Simulation summary

ordered Ti0.5Zr0.5O2 [C2/m, No. 12]
functional: PBEsol
hole mass (harmonic mean over directions): 2.510 m_e
median energy of the optical transitions: 6.645 eV

CdZn3O4 [R-3m], +2% biaxial strain in the (0001) plane
functional: r2SCAN
median energy of the optical transitions: 7.397 eV
energy relative to the unstrained cell: 7.800 meV/atom
mean in-plane stress, positive in tension: 5.669 GPa

Fe5Pb [P4/mmm], spins ferromagnetic
functional: HSE06
net moment: 2.42 μB/atom

Rb3FeO4 [I4/mmm, No. 139]
functional: PBEsol
calculated band gap: 0.30 eV

Fe5Cd [Cmmm, No. 65]
functional: PBEsol
density: 8.748 g/cm³
mean distance to the nearest neighbour: 2.439 Å
lattice constant a: 4.130 Å
lattice constant b: 12.15 Å
lattice constant c: 2.964 Å
mean distance from the Cd site to its 14 nearest neighbours: 2.725 Å

TaCu5 [C2/m, No. 12]
functional: PBEsol
bulk modulus: 175 GPa

C11H17NO3 [P1, No. 1]
functional: r2SCAN+D3(BJ)
energy of formation: -0.28 eV/atom

La3IrNi2Pb3 [P-62m, No. 189], -2.25% (0001) biaxial strain
functional: PBEsol
volume: 22.3 Å³/atom

ordered GaTe0.5Se0.5 [P63mc, No. 186]
functional: rev-vdW-DF2
energy of formation: -0.42 eV/atom

Ti2W3Ni [C2, No. 5], at 8 GPa
functional: PBEsol
density of states within about 0.2 eV of the Fermi level: 0.962 states/eV per atom

CrO (chromium(II) oxide) [P42/mmc, No. 131], -2.4% (001) biaxial strain
functional: LDA
volume: 9.7 Å³/atom

In7AlAs2Sb6 [Pm, No. 6]
functional: r2SCAN
volume: 32.7 Å³/atom

MgZnMo2P4 [P-3m1, No. 164]
functional: PBEsol
volume: 15.6 Å³/atom

Mg3Cd4Se7 [R3m, No. 160]
functional: HSE06
mean electron mass: 0.16 m_e

ScCl3 (scandium chloride) [C2/m, No. 12], at 2 GPa
functional: HSE06+D3(BJ)
calculated band gap: 4.33 eV

CS2 (carbon disulfide) [P42/mnm, No. 136], at 0.5 GPa
functional: r2SCAN
remark: doubtful
mean electron mass: 1.08 m_e

Hg4S2SeTe [P-4m2, No. 115]
functional: r2SCAN
remark: doubtful
Poisson's ratio (Hill average): 0.419
transverse speed of sound in a polycrystal: 1.063 km/s
elastic Debye temperature: 116.6 K

CsAgCdTe2 [I-4m2, No. 119]
functional: BLYP
elastic constant C33: 24.04 GPa
elastic constant C44: 4.16 GPa
Poisson's ratio (Hill average): 0.341

1T-niobium diselenide
functional: HSE06+D3(BJ)
volume: 19.9 Å³/atom
experiment: NbSe2 (P-6m2): volume = 21.56 Å³/atom (diffraction)

V2NbB4 [Immm, No. 71]
functional: r2SCAN
density of states within about 0.2 eV of the Fermi level: 0.372 states/eV per atom

CsNa2Bi [R3m, No. 160]
functional: PBEsol
energy of formation: -0.36 eV/atom

Mn2Ga5 [P4/mbm, No. 127], at 12 GPa
functional: PET-OMat-S (machine-learned potential)
volume: 13.5 Å³/atom
experiment: Mn2Ga5 (P4/mbm) at ambient pressure: volume = 15.19 Å³/atom (293 K, diffraction)

SnO [I4/m]
functional: rev-vdW-DF2
mean electron mass: 0.67 m_e

V2GaS4 [I41/amd]
functional: HSE06
remark: doubtful: the run may have ended in a false, metastable or unconverged electronic or spin state
density of states within about 0.4 eV of the Fermi level: 0.167 states/eV per atom